With DFT (PBEsol), we obtain for ordered CsBa0.5Sr0.5Bi (P-4m2) a volume of 50.6 Å³/atom.
With DFT (PBEsol), we obtain for ZnSrNCl (Cm) a volume of 17.4 Å³/atom.
Calculations on the Co-Ni-Al compound Co2NiAl3 (C2/m) with r2SCAN meta-GGA yield a volume of 11.8 Å³/atom.
As measured, BP (F-43m) has a volume of 11.68 Å³/atom (diffraction). With r2SCAN+rVV10, we obtain for boron phosphide (Fmm2) a volume of 16.8 Å³/atom.
With HSE06 hybrid DFT, we obtain for ordered Zn0.5Hg0.5S (P3m1) a volume of 22.9 Å³/atom.
With OFR2, we obtain for the barium gold aluminum germanide BaAuAlGe2 (I4mm) a volume of 22.2 Å³/atom.
As measured, Sb2Te3 (R-3m) has a volume of 31.97 Å³/atom (302 K, diffraction). Calculations on rhombohedral antimony telluride (R-3m) with DFT-LDA yield a volume of 30.9 Å³/atom.
Calculations on the Sr-Ir-Rh compound SrIrRh (Imma) with HSE06 hybrid DFT yield a volume of 18.8 Å³/atom.
With PET-OMAD-S (machine-learned potential), we obtain for Au2SiSb (R-3m) a volume of 19.6 Å³/atom.
With HSE12, we obtain for the Cd-Pt-In compound Cd3Pt4In (I4/mmm) a volume of 17.1 Å³/atom.
With DFT (PBEsol), we obtain for Mg4PbTeS2Se2 (Cm) a volume of 22.1 Å³/atom.
Calculations on ordered Hf0.5Zr0.25Ti0.25O2 (Cmm2) (+2.4% biaxial strain in the (001) plane) with CHGNet 0.3.0 (machine-learned potential) yield a volume of 12.7 Å³/atom.
With r2SCAN+D3(BJ), we obtain for MoOBr4 (P1) a volume of 26.2 Å³/atom.
Calculations on ordered Mg0.25Zn0.75S (P-43m) (-1.5% biaxial strain in the (001) plane) with DFT-LDA yield a volume of 19.1 Å³/atom.
Calculations on titanium orthosilicate (I-4) (+2% biaxial strain in the (001) plane) with DFT (PBEsol) yield a volume of 20.8 Å³/atom.
Calculations on the Hf-Rh-Zn compound HfRh2Zn (P4/mmm) with DFT (PBEsol) yield a volume of 14.8 Å³/atom.
Calculations on Ni2GaZn (P63/mmc) with DFT (PBEsol) yield a volume of 12.6 Å³/atom.
With r2SCAN+SOC, we obtain for the rubidium potassium sulfide RbKS5 (Cm) a volume of 31.1 Å³/atom.
With r2SCAN meta-GGA, we obtain for TlFrIBr (P2/m) a volume of 48.6 Å³/atom.
Calculations on gallium germanium telluride (C2/m) with rVV10 yield a volume of 29.2 Å³/atom.
Calculations on Sb2S2Se (R-3m) with DFT-LDA yield a volume of 23.7 Å³/atom.
Calculations on the Ti-Mo-Pt compound TiMo2Pt (Ama2) with PET-MAD-S 1.6 (machine-learned potential) yield a volume of 15.5 Å³/atom.
With r2SCAN meta-GGA, we obtain for Hf2NbTiCr2N6 (C2) a volume of 10.4 Å³/atom.
With PET-OMat-S (machine-learned potential), we obtain for Y4C2SbAs (P-6m2) a volume of 21.3 Å³/atom.
Calculations on ScCoIr2B2 (Cccm) (-1% biaxial strain in the (010) plane) with DFT (PBEsol) yield a volume of 11.7 Å³/atom.
Calculations on Sn2Hg3Se4Te (R3m) with DFT (PBEsol) yield a volume of 25.0 Å³/atom.
Calculations on ordered Ag2ZnSiSe1.5S2.5 (P1) (+3% uniaxial strain along [100]) with PET-OMAD-S (machine-learned potential) yield a volume of 21.6 Å³/atom.
Calculations on Pd9CdIn2 (P-3m1) with DFT (PBEsol) yield a volume of 15.6 Å³/atom.
Experimentally, unstrained SnTe (Fm-3m) has a volume of 31.45 Å³/atom (diffraction). With PET-MAD-S 1.6 (machine-learned potential), we obtain for rock-salt tin telluride (-2.25% uniaxial strain along [001]) a volume of 31.9 Å³/atom.
Calculations on NaLiS (F-43m) with r2SCAN meta-GGA yield a volume of 19.4 Å³/atom.
Calculations on ordered Rb2S0.5Te0.5 (R-3m) with r2SCAN meta-GGA yield a volume of 45.4 Å³/atom.
With PET-OMAD-S (machine-learned potential), we obtain for SrAg2S2 (I41/amd) a volume of 22.8 Å³/atom.